Calculated properties

r2SCAN meta-GGA predicts that ordered SnSe0.5Te0.5 (Pmm2) has a volume of 31 Å^3/atom.

DFT-LDA predicts that zinc-blende CdTe (F-43m) has a volume of 33 Å^3/atom. As measured, it has a volume of 34.01 Å³/atom (diffraction).

r2SCAN+D4 predicts that CaO (P63/mmc) has a volume of 14 Å^3/atom. Measurements on CaO (Fm-3m) find a volume of 13.92 Å³/atom (300 K, diffraction).

CAM-B3LYP gives La2AlInO6 (R-3) a volume of 12 Å^3/atom.

SevenNet-0 (machine-learned potential) predicts that AlSiO3 (P-31m) has a volume of 11 Å^3/atom.

optB88-vdW gives Hf2TiTe6 (P-3m1) a volume of 31 Å^3/atom.

r2SCAN-L gives WPd4 (R-3m) a volume of 15 Å^3/atom.

DFT (PBEsol) predicts that Pt2Cu2AsPS4 (Cm) (under 12 GPa pressure) has a volume of 15 Å^3/atom.